{"formula": "FeNi5", "sg": "P-3m1", "case": "at 8 GPa", "xc": "r2SCAN meta-GGA", "density of states within about 0.2 eV of the Fermi level [states/eV per atom]": 1.126, "spin polarisation near the Fermi level [%]": -75.12, "largest spin moment on one atom [μB]": 3.004}
{"formula": "YIn2N3", "sg": "P-3m1", "xc": "DFT (PBE)", "remark": "doubtful", "hole mass (harmonic mean over directions) [m_e]": 0.650}
{"formula": "Sb2Te3", "sg": "R-3m", "case": "at 2 GPa", "xc": "PBE+D3(BJ)", "remark": "without LO-TO splitting", "highest zone-center phonon [cm-1]": 172, "experiment": "Sb2Te3 (rhombohedral, R-3m) at ambient pressure: highest zone-centre phonon 165 cm⁻¹ (Raman spectroscopy)"}
{"formula": "GaAl2As3", "sg": "P3m1", "xc": "HSE06 hybrid DFT", "computed band gap [eV]": 1.99}
{"formula": "3C-SiC", "sg": "F-43m", "xc": "rSCAN", "computed smallest direct gap [eV]": 5.076, "experiment": "smallest direct gap 6.0 eV (3C, 298 K)"}
{"formula": "Li3Fe4ZnO8", "sg": "P-1", "xc": "PBE+U", "magnetic moment [μB/atom]": 0.06}
{"formula": "V4AlS8", "sg": "F-43m", "case": "+1.12% shear strain between [001] and [110]", "xc": "DFT (PBE)", "mean distance to the nearest neighbour [Å]": 2.291, "shortest distance from S to its first shell of neighbours [Å]": 2.273, "longest distance from S to its first shell of neighbours [Å]": 2.548}
{"formula": "YReRu2Si2", "sg": "Cmmm", "xc": "SevenNet-0 (machine-learned potential)", "lowest optical phonon at the zone centre (negative if imaginary) [cm⁻¹]": 51.63}